Formula, Symmetry, Case, Functional, Remark, Highest Γ-point phonon frequency [cm^-1], observed
gallium aluminum fluoride (GaAl2F9), P4/mmm, -, SevenNet-l3i5 (machine-learned potential), without LO-TO splitting, 690, -
hexagonal CdTe, -, -, DFT (PBE), without LO-TO splitting, 135, CdTe (F-43m): highest zone-centre phonon 141 cm⁻¹ (Raman scattering)
WGeSiO6, P2, -, CHGNet 0.3.0 (machine-learned potential), doubtful: it relaxed to a cell whose proportions differ from the given one's by over 8%; without LO-TO splitting, 957, -
calcium bromide (CaBr2), P-3m1, -, PBE+D3(BJ), without LO-TO splitting, 220, -
Ge1 Mg2 N4 Si1, P21, -, PET-OMat-S (machine-learned potential), without LO-TO splitting, 878, -
Sn2ZrTiO6, Pmm2, -, SevenNet-l3i5 (machine-learned potential), without LO-TO splitting, 727, -
lithium sodium arsenide (Li2NaAs), Fm-3m, -, DFT (PBE), without LO-TO splitting, 319, -
indium iron fluoride (In2FeF4), I4/mmm, -, PET-OMat-S (machine-learned potential), doubtful: it relaxed to a cell whose proportions differ from the given one's by over 8%; without LO-TO splitting, 374, -
CsCl-type CsBr, Pm-3m, -2.4% biaxial strain in the (110) plane, PET-OMAD-S (machine-learned potential), without LO-TO splitting, 84, unstrained CsBr (Pm-3m): highest zone-centre phonon 76.39 cm⁻¹ (measured phonon dispersion)
Cl1 Cu2 N1, C2, -, PET-MAD-S 1.6 (machine-learned potential), without LO-TO splitting, 584, -
Ga1 In1 N1 Sb1, Pmm2, -, PBE+D3(BJ), without LO-TO splitting, 530, -
Ge1 O4 Zr1, P4/nbm, -, DFT (PBE), without LO-TO splitting, 751, "Ge1 O4 Zr1 (I41/a): highest zone-centre phonon 802 cm⁻¹ (powder, Raman spectroscopy)"
potassium sodium bismuth fluoride (K2NaBiF6), P4/mmm, -, DFT (PBEsol), without LO-TO splitting, 437, -
lanthanum iron silicide (LaFe3Si2), P6/mmm, -, DFT (PBE), not the ground state; without LO-TO splitting, 404, -
Pd-Cu-Al compound PdCuAl2, P-3m1, fixed AuCuAl2 cell, DFT (PBEsol), without LO-TO splitting, 250, -
lead zirconium titanium oxide (Pb2ZrTiO6), I4mm, -, DFT (PBEsol), without LO-TO splitting, 801, -
tungsten sulfide (WS2), -, "two-dimensional crystal, ΔL/L_0 = +3.2% along the in-plane direction orthogonal to a shortest lattice vector, other dimensions clamped", DFT (PBE), without LO-TO splitting, 418, -
hafnium zirconium carbide (Hf2ZrC3), I4/mmm, fixed Hf2TiC3 cell, DFT (r2SCAN), without LO-TO splitting, 682, -
Eu2 S1 Te1, R-3m, -, PET-OMat-S (machine-learned potential), without LO-TO splitting, 193, -
W-Nb compound W2Nb3, Fmmm, -, PET-MAD-S 1.6 (machine-learned potential), without LO-TO splitting, 179, -
lithium lanthanum tin phosphide (LiLaSnP2), Pmmm, -, SevenNet-0 (machine-learned potential), without LO-TO splitting, 348, -
MoNbS4, P-6m2, -, rev-vdW-DF2, without LO-TO splitting, 436, -
lanthanum scandium nitride (La3Sc2N5), C2/m, -, MACE-MPA-0+D3(BJ) (machine-learned potential), without LO-TO splitting, 493, -
bct Si, I4/mmm, -, Tersoff (force field), without LO-TO splitting, 583, "Si (diamond, Fd-3m): highest zone-centre phonon 15.56 THz (Raman spectroscopy)"